DFT results

| compound | symmetry | system | theory | remark | maximum zone-center phonon frequency (no LO-TO splitting) [1/cm] | experimental value |
|---|---|---|---|---|---|---|
| gamma-CuBr | F-43m | +3% biaxial strain in the (001) plane, other dimensions held | rev-vdW-DF2 | without LO-TO splitting | 108 | unstrained CuBr (F-43m): highest zone-centre phonon 135 cm⁻¹ (77 K, inelastic neutron scattering) |
| cubic Ti₃AlN | Pm-3m | at 6 GPa | PBEsol+U | without LO-TO splitting | 671 | - |
| In4NP2Sb | P-4m2 | - | PET-OMat-S (machine-learned potential) | without LO-TO splitting | 364 | - |
| Ta2TiW2C5 | C2/m | - | PET-OMAD-S (machine-learned potential) | without LO-TO splitting | 726 | - |
| anatase (TiO₂) | - | +2% uniaxial strain along [110], other dimensions held | GFN1-xTB (tight binding) | without LO-TO splitting | 520 | unstrained TiO2 (anatase, I41/amd): highest zone-centre phonon 639 cm⁻¹ (powder, Raman) |
| Ba2CaWO6 | I4/m | - | PBEsol | without LO-TO splitting | 815 | highest zone-centre phonon 834 cm⁻¹ (powder, Raman) |
| trigonal ScYN₂ | P3m1 | - | PBEsol | without LO-TO splitting | 547 | - |
| rhombohedral Sc₅In₂N₇ | R-3m | - | PET-OMat-S (machine-learned potential) | without LO-TO splitting | 617 | - |
| h-MgO | P6₃/mmc | - | PBE | without LO-TO splitting | 529 | MgO (rocksalt, Fm-3m): highest zone-centre phonon 396.5 cm⁻¹ (single crystal, 295 K, infrared reflectance) |
| cubic ZrRu₃C | Pm-3m | - | PBE | without LO-TO splitting | 508 | - |
| MgS | P3m1 | - | PBE | without LO-TO splitting | 408 | MgS (Fm-3m): highest zone-centre phonon 240 cm⁻¹ (infrared spectroscopy) |
| orthorhombic MnFe₂Pt₄Ni₅ | Pmm2 | - | SevenNet-l3i5 (machine-learned potential) | without LO-TO splitting | 249 | - |
| tetragonal Ge₂SeTe | P4/mmm | at 0.5 GPa | AM05 | without LO-TO splitting | 101 | - |
| In3AsSb2 | Imm2 | -1.5% uniaxial strain along [100] | PBEsol | without LO-TO splitting | 210 | - |
| monoclinic FeNi₂ZnAl₂ | Pm | - | PET-OMat-S (machine-learned potential) | without LO-TO splitting | 360 | - |
| tetragonal Co₂PtNi₉ | P4/mmm | - | EAM (force field) | without LO-TO splitting | 312 | - |